First-principles data

* LiBeAs [No. 129]: RPA on RPBE's orbitals, for r2SCAN+rVV10's lowest face E_surf (RPA) 0.46 J/m²
* nickeline (NiAs): r2SCAN+rVV10 calculated energy band gap 0.00 eV; vs experimental value: band gap = 0 eV (niccolite, metallic, no gap)
* (10-10)-oriented Er2Ni12Ge7 surface [No. 174], no spin: r²SCAN E_surf 1.48 J/m²
* Ag16Cu8P8SeS31 [No. 1]: r2SCANh calculated band gap including spin-orbit coupling 2.21 eV, crystallographic density Dx 4.60 g/cm^3, energy relative to competing phases 9 meV/atom
* Tl2Mo2TeO9 [No. 14]: HSE06 calculated smallest direct gap 3.24 eV
* FeAl2O4 [No. 227]: r²SCAN modulus of elasticity in shear 84 GPa, tensile modulus 222 GPa; vs experimental value: shear modulus = 84.5 GPa (single crystal, MHz ultrasonics)
* YTiNbO6 [P21/c]: r2SCAN+U bulk elastic modulus 166 GPa
* (310)-oriented YZr4N4 surface [No. 87]: r²SCAN r2SCAN-calculated hydrogen adsorption energy ΔE_H -0.81 eV, OH adsorption energy (r2SCAN) -2.13 eV, difference in adsorption energy (H minus OH) at the r2SCAN level 1.32 eV